Calculated properties

rock-salt ScN in Fm-3m / r²SCAN (remark: without LO-TO splitting) / highest Γ-point phonon frequency: 306 cm^-1 [expt.: ScN (Fm-3m): highest zone-centre phonon = 340.7 cm⁻¹ (film, spectroscopic ellipsometry)]